DFT results

formula  space group  case  experiment  theory  remark  result
ilmenite-type LiNbO3  R-3, No. 148  -  a = 5.212, c = 14.356 Å (powder, Powder X-ray Rietveld refinement); LiNbO3 (trigonal, R3c): density = 4.64 g/cm³ (X-ray density)  DFT (PBEsol)  -  a-axis lattice constant 5.193 Å; lattice constant c 14.16 Å; density ρ 4.456 g cm⁻³; mean nearest-neighbour (NN) spacing 1.936 Å
ordered Cs0.5Rb1.5CuSn  Pm, No. 6  +0.5% (010) biaxial strain  -  r2SCAN meta-GGA  -  density of states within about 0.2 eV of the Fermi energy 0.681 states/eV per atom; energy difference ΔE with respect to the unstrained lattice 0.119 meV/atom; average in-plane normal stress (+ tensile, − compressive) 0.136 GPa
Ir2Ga5  C2/c, No. 15  uniaxial strain ε = -2% along [010]  -  HSE03  -  atomic volume 16.1 Å^3/atom
BaRuO3  P21/m, No. 11  in the unit cell of SrRuO3  -  DFT (PBEsol)  -  K0 197 GPa
Sr2Cu3O5  Cmmm, No. 65  -  -  r2SCAN+SOC  -  theoretical bandgap energy 0.00 eV
CdZnSnO4  Pmma, No. 51  -  -  optB88-vdW  doubtful: it includes the strain energy of another functional's geometry  E_form -1.71 eV per atom
MnRuSi2  P21, No. 4  in the unit cell of MnFeSi2  -  PBEsol+DMFT  -  largest long-lived d-shell local moment in the paramagnetic state 0.568 μB; largest instantaneous d-shell magnetic moment 1.900 μB; quasiparticle mass renormalization 1.541
NiCo2Ge2  P4/mbm, No. 127  -  -  GAM  -  E_form -0.19 eV per atom
Zr4BN3  Pm-3m, No. 221  -  -  HSE06 hybrid DFT  -  theoretical bandgap energy 0.00 eV
V2Pt3S3Se7  P3m1, No. 156  -  -  rev-vdW-DF2  -  density of states within about 0.4 eV of the Fermi energy 0.477 states/eV per atom; spin polarization near the Fermi level 64.51 %; maximum site-projected spin moment 1.423 μB
BaCoRh4P2  Immm  -  -  DFT (PBEsol)  -  lowest q = 0 optical phonon frequency ν_opt (minus sign if imaginary) 89.18 cm^-1
La3Au3Al4Ga2  Cm, No. 8  [001]–[010] shear strain: +1.8%  -  r2SCAN meta-GGA  -  mean nearest-neighbour (NN) spacing 2.734 Å; minimum first-shell distance around Al 2.571 Å; first-shell Al bond distance (max.) 2.881 Å
Ni5Ge  Cmme, No. 67  FM state  -  DFT (PBEsol)  -  net magnetic moment μ 0.08 μ_B/atom
Fe7Ni  Pmmm, No. 47  -2.25% (001) biaxial strain  -  HSE06 hybrid DFT  -  theoretical bandgap energy 0.00 eV
Nb6GaPt  Pm-3  -  -  SevenNet-0 (machine-learned potential)  -  atomic volume 17.6 Å^3/atom
HfO2  Pbcn, No. 60  uniaxial strain ε = +1.5% along [001]  -  DFT-LDA  -  mh* (harmonic average over directions) 3.392 mₑ
CdAt2  R-3m, No. 166  -  -  HSE06 hybrid DFT  -  theoretical bandgap energy 2.01 eV
TiCrP  P-62m, No. 189  -  -  MS-B86bl  -  density of states within about 0.2 eV of the Fermi energy 0.523 states/eV per atom
PbHfS3  R3c, No. 161  -  -  r2SCAN meta-GGA  -  relative energy vs. the Pm-3m polymorph -177.3 meV/atom
ordered K2LiAl0.5Ga0.5P2  I222, No. 23  -0.75% (001) biaxial strain  -  r2SCAN meta-GGA  -  CBM effective mass 0.70 mₑ
SbBS  R-3m, No. 166  in the unit cell of SbBSe  -  HSE06 hybrid DFT  -  theoretical bandgap energy 0.00 eV
LiLa2CuO2S2  P-4m2, No. 115  -  -  SevenNet-l3i5 (machine-learned potential)  -  atomic volume 17.2 Å^3/atom
Ba3SSe2  P-3m1, No. 164  +2% (11-20) biaxial strain  -  evGW0@PBEsol  -  theoretical lowest direct band-gap energy E_dir 3.703 eV
C14H8Se2  Pbca  at 1 GPa  -  r2SCAN+D3(BJ)  -  theoretical bandgap energy 2.55 eV
Pt2Ni3Pb4  P3m1, No. 156  -  -  r2SCAN-L  -  atomic volume 19.5 Å^3/atom
ZrPtAu7  Imm2, No. 44  -  -  SevenNet-0 (machine-learned potential)  -  atomic volume 18.1 Å^3/atom
C20Br14N4  P-1, No. 2  at a pressure of 3 GPa  -  r2SCAN+D3(BJ)  -  atomic volume 16.6 Å^3/atom
YAgPb  P63/mmc, No. 194  -  -  HSE06 hybrid DFT  -  density of states within about 0.2 eV of the Fermi energy 0.277 states/eV per atom; Hill shear modulus 38.33 GPa; E_VRH 96.61 GPa; elastic stiffness c11 139.3 GPa; elastic stiffness c12 57.79 GPa; elastic stiffness c13 37.54 GPa
C4H9NO2Se  P-1, No. 2  at a pressure of 1.5 GPa  -  rVV10  doubtful: the cell isn't fully relaxed  theoretical lowest direct band-gap energy E_dir 3.686 eV
Na6H2ClF3  Cm, No. 8  -  -  r2SCAN-L  doubtful: it includes the strain energy of another functional's geometry  E_form -1.81 eV per atom
Ti2Mo2C3  R3m, No. 160  -  -  DFT (PBEsol)  -  density ρ 6.924 g cm⁻³; mean nearest-neighbour (NN) spacing 2.099 Å; a-axis lattice constant 3.039 Å; lattice constant c 29.11 Å; average distance from the Mo site to its first coordination shell 2.128 Å
NiCo5Ge3  P63/mcm, No. 193  at a pressure of 4 GPa  -  DFT (PBEsol)  -  ΔV/V -1.721 %